calcium hafnate [#63] / hybrid DFT (HSE06) / average volume per atom 12.5 Å³/atom
K2Tl3InCl6 [#5] / hybrid DFT (HSE06) (remark: without LO-TO splitting) / highest Γ-point phonon frequency 145 1/cm
tungstenite (tungsten disulfide) [#194] / GW (G0W0 from r2SCAN) / theoretical bandgap 1.51 eV; vs measured: band gap = 1.35 eV (layer-type)
In3AlAsSb3 [#38] / DFT (r2SCAN) / formation energy per atom -0.28 eV/atom
Sb3AsS2Se4 [#8] / r2SCAN+D3(BJ) / formation energy per atom -0.25 eV/atom
MgPtPd2 [#123], -2% (001) biaxial strain / DFT (r2SCAN) / average volume per atom 15.0 Å³/atom
Ir2NiSi6 [#164], at the lattice parameters of Co2NiSi6 / DFT (r2SCAN) / mean nearest-neighbour (NN) spacing 2.275 angstrom / Ir-site bond length averaged over the 8 nearest neighbours 2.334 angstrom
BaAl2Te4 [#97] / rev-vdW-DF2 / average volume per atom 35.7 Å³/atom; vs measured: BaAl2Te4 (P4/nbm): volume = 34.77 Å³/atom (diffraction)